DFT results

crystal; space group; case; experiment; theory; remark; result
VSnS3Te; P3m1; -; -; r2SCAN+D3(BJ); -; "mass per unit volume 4.952 g/cm3; average nearest-neighbor distance ⟨dNN⟩ 2.549 Å; unit cell dimension a 3.583 Å; c 11.87 Å; mean V-site bond distance (CN = 6) 2.437 Å"
Ag3Pt; Pm-3m; -; -; DFT-LDA; without LO-TO splitting; maximum zone-center phonon frequency (no LO-TO splitting) 196 cm-1
Sn2BeMgAs4; I-4; -; -; GGA-PBEsol; -; electron effective mass m* 0.06 m0
tetragonal thallium indium telluride; I4/mcm; under 6 GPa pressure; TlInTe2 (I4/mcm) at ambient pressure: band gap = 0.86 eV (indirect); HSE; -; calculated E_gap 0.16 eV
WTa2; C2/m; -; -; r²SCAN; -; volume 17.2 Å3/atom
ordered Mg0.2Hg0.8Se0.8Te0.2; I-4m2; -; -; GGA-PBEsol; -; heat of formation -0.38 eV per atom
zincblende cobalt mononitride; -; under 3 GPa pressure; -; r²SCAN; -; volume 9.3 Å3/atom
Rb2AsCl5; I4mm; -; -; GGA-PBEsol; -; heat of formation -1.42 eV per atom
TiRhCuGa; F-43m; +2.4% biaxial strain in the (111) plane; -; GGA-PBEsol; without LO-TO splitting; maximum zone-center phonon frequency (no LO-TO splitting) 238 cm-1
ZnRuZr2; P4/mmm; -; -; GGA-PBEsol; -; volume 17.4 Å3/atom
WBaS4; I4_1/a; -; -; HSE; -; calculated E_gap 2.35 eV
Cd6S5Se; C222; -; -; Stillinger-Weber (force field); without LO-TO splitting; maximum zone-center phonon frequency (no LO-TO splitting) 378 cm-1
Sn2TlPtBa; Imm2; -; -; MACE-MPA-0 (machine-learned potential); -; bulk modulus K 47 GPa
ZnNiCaSi2; I-4m2; -; -; PBEsol+DMFT; -; "maximum long-time d-shell magnetic moment in the paramagnetic phase 0.047 Bohr magnetons; maximum short-time (τ = 0) d-shell moment 0.943 Bohr magnetons; quasiparticle mass enhancement 1.125"
Pt3GeSe4Te4; Cm; -; -; DFT-LDA; doubtful: it includes the strain energy of another functional's geometry; heat of formation -0.24 eV per atom
Cd3Be2STe4; R3m; -; -; PET-OMAD-S (machine-learned potential); -; heat of formation -0.28 eV per atom
ordered KNaS0.5Te0.5; P4mm; -; -; HLE17; -; electron effective mass m* 0.35 m0
LuCsSeTe; R3m; -; -; GGA-PBEsol; -; heat of formation -1.47 eV per atom
FeNaI4; I-4; -; -; GGA-PBEsol; not the ground state; volume 43.2 Å3/atom
AgLaMg2; F-43m; -; -; vdW-DF-C09; -; "DOS within ~0.2 eV of EF 0.480 states/eV per atom; Fermi-surface average of vF 3.589 10⁵ m/s"
BiLiSr; I4_1md; -; -; HISS; -; calculated E_gap 0.89 eV
Y2LaNC2; P-3m1; (0001) in-plane biaxial strain of -2%; -; PET-OMAD-S (machine-learned potential); -; "E(ε) − E(0) 9.507 meV atom⁻¹; ⟨σ∥⟩ (tension positive) -4.556 GPa"
Al3CuRh2; P-3m1; -; -; HSE; -; volume 13.2 Å3/atom
VTeSe; P2/m; -; -; BEEF-vdW; doubtful: it relaxed to a cell whose proportions differ from the given one's by over 8%; "DOS within ~0.4 eV of EF 0.715 states/eV per atom; spin polarization ratio near the Fermi energy 28.56 %; largest on-site spin moment 1.276 Bohr magnetons; formation energy referenced to the P-3m1 phases of VTe2 and VSe2 -2.174 meV atom⁻¹"
Sr2Sc3InO8; Cm; +2.25% biaxial strain in the (100) plane, other dimensions held; -; SevenNet-0 (machine-learned potential); -; lowest Γ-point phonon frequency excluding acoustic modes (imaginary reported as negative) 67.60 cm-1
RuCu2Ag; F-43m; -; -; r²SCAN; -; "mass per unit volume 10.03 g/cm3; average nearest-neighbor distance ⟨dNN⟩ 2.624 Å; unit cell dimension a 6.060 Å; mean Ag-site bond distance (CN = 8) 2.624 Å"
AuAg3Se2; R32; -; AuAg3Se2 (I4132): volume = 20.52 Å³/atom (diffraction); GGA-PBEsol; -; volume 21.3 Å3/atom
Cd2SSe; P-4m2; -; -; HSE; -; calculated Eg^dir 1.750 eV
CoRu3Ni4; P4/mmm; -; -; GGA-PBEsol; -; "C13 215.6 GPa; C33 336.4 GPa; C44 186.4 GPa; largest on-site spin moment 1.779 Bohr magnetons; Poisson's ratio from the Hill-averaged bulk and shear moduli 0.299; vL (polycrystal) 6.376 km/s"
SnCa3Se4; P4/mmm; (001) in-plane biaxial strain of -1.6%; -; CHGNet 0.3.0 (machine-learned potential); -; volume 26.7 Å3/atom
Cs3TaSeTe3; R3m; -; -; DSH; -; calculated Eg^dir 3.277 eV
LiPtAl2; Fm-3m; -; volume = 13.44 Å³/atom (diffraction); GGA-PBEsol; -; volume 13.8 Å3/atom